Simulation summary

* cobalt trifluoride (C2/c, no. 15): r2SCAN+U fit to orders, Monte Carlo T_N from exchange constants fitted to spin-configuration energies 370 K; vs lab value: CoF3 (R-3c): Néel temperature 460 K